First-principles data

Formula	Space group	System	measured	Functional	Remark	Result
CaBi$_2$RuO$_6$	R3	lead substituting for bismuth (Pb$_{Bi}$) (site 1 of 2), 1 in 6	-	AM05	doubtful: it includes the strain energy of another functional's geometry	substitution energy 0.26 eV
Hf$_2$TaS$_3$Se$_3$	R3	two-dimensional structure, 1 layer	-	r²SCAN+D3(BJ)	-	density of states within about 0.2 eV of the Fermi level 0.434 states/eV per atom
Ta$_3$C$_2$	R$\bar{3}$c	(0001) slab, 9.9 Å film	-	DFT-PBEsol	-	density of states within about 0.2 eV of the Fermi level 0.605 states/eV per atom
URu2Si2 (100) surface	I4/mmm	thickness t = 4.1 Å	-	DFT (LDA)	not the ground state	density of states within about 0.2 eV of the Fermi level 1.799 states/eV per atom; spin polarisation near the Fermi level 49.69 %; largest spin moment on one atom 1.582 μB
TeSO$_4$	Cc	neutral lithium interstitial (Li$_{i}$), 24-atom cell	-	DFT-PBEsol	-	net spin moment of the cell 1 μB
TiNiAs	Pnma	(001) slab, 10.6 Å film	-	MS1	-	computed band gap 0.00 eV
CuAl$_7$	P1	neutral carbon interstitial (C$_{i}$), 32-atom cell	-	DFT-PBEsol	-	density of states within about 0.4 eV of the Fermi level 0.368 states/eV per atom
ZrNb2MoS8	P3m1	Cr substituting for Nb (site 1 of 2), 1 in 6	-	DFT-HSE06	-	density of states within about 0.4 eV of the Fermi level 0.179 states/eV per atom; spin polarisation near the Fermi level -58.58 %; net spin moment of the cell 4.777 μB; largest spin moment on one atom 2.745 μB
Ti$_3$S$_5$Te	P3m1	phosphorus substituting for tellurium (P$_{Te}$), 1 in 4	-	HSE06+D3(BJ)	-	density of states within about 0.4 eV of the Fermi level 0.164 states/eV per atom
HgTeSe$_2$	C2/m	two-dimensional structure, 5 layers	-	HSE06+D3	-	computed band gap 1.13 eV
Zn4Te3S	P-43m	-	-	Stillinger-Weber (force field)	-	energy of mixing from ZnS and ZnTe in the F-43m structure 27.16 meV/atom
Lu2O2S	P-3m1	neutral O vacancy, 30-atom cell	Lu2O2S (P-3m1): optical gap = 4.48 eV (at an unstated temperature, by diffuse reflectance, on a powder)	DFT-r2SCAN	-	computed widest gap near the Fermi level 1.842 eV; computed gap between filled and empty levels 1.363 eV
Sc2Ru12P7	P-6	S substituting for P (7-fold site), 1 in 14	-	DFT-r2SCAN	-	lattice constant a 9.298 Å; lattice constant c 3.892 Å; mean distance from the doped site to its 7 nearest neighbours 2.403 Å; change in volume per atom -0.012 %
Pd$_{12}$AgSn$_3$	P4/mmm	indium substituting for tin (In$_{Sn}$) (site 1 of 2), 1 in 6	-	PET-OMAD-S (machine-learned potential)	-	substitution energy 0.30 eV
Pt$_{12}$AgZn$_3$	P4/mmm	neutral platinum vacancy (V$_{Pt}$) (site 5 of 5), 32-atom cell, from the pure elements	-	MS0	doubtful: it includes the strain energy of another functional's geometry	formation energy 1.61 eV
Ti$_2$Mn$_3$Si	P6$_3$/mmc	neutral silicon vacancy (V$_{Si}$), 36-atom cell	-	DFT-HSE06	-	density of states within about 0.4 eV of the Fermi level 0.571 states/eV per atom
Fe$_2$CoPt$_2$Ni$_3$	P4mm	neutral nickel antisite on the platinum site (Ni$_{Pt}$), 32-atom cell	-	DFT-r2SCAN	-	density of states within about 0.4 eV of the Fermi level 0.632 states/eV per atom; spin polarisation near the Fermi level -51.47 %; net spin moment of the cell 44.79 μB; largest spin moment on one atom 3.310 μB
LaLuO3	Pnma	Hf substituting for Lu, 1 in 8	-	r²SCAN+rVV10	-	net spin moment of the cell 1 μB; largest spin moment on one atom 0.234 μB
InAlSb$_2$	R3m	(11$\bar{2}$0) slab, 4.5 Å film	-	HSE06@PBE	-	computed smallest direct gap 1.948 eV
Nb7Ru	I4/mmm	-	-	DFT-r2SCAN	-	volume 17.3 Å³/atom
RbMnVCl$_6$	P312	(11$\bar{2}$0) slab, 9.5 Å film	-	DFT (LDA)	-	magnetic moment 0.78 μB/atom
LiCaBi	Pnma	(100) surface, 7.7 Å film	-	DFT-HSE06	-	surface energy 0.79 J/m2
MgPtPdGe	F$\bar{4}$3m	-	-	DFT-r2SCAN	-	density of states within about 0.2 eV of the Fermi level 0.414 states/eV per atom; mean Fermi velocity 7.091 10⁵ m/s
Co17NiP9	Cm	-	-	DFT (LDA)	-	density of states within about 0.4 eV of the Fermi level 1.032 states/eV per atom; spin polarisation near the Fermi level -37.27 %; largest spin moment on one atom 0.817 μB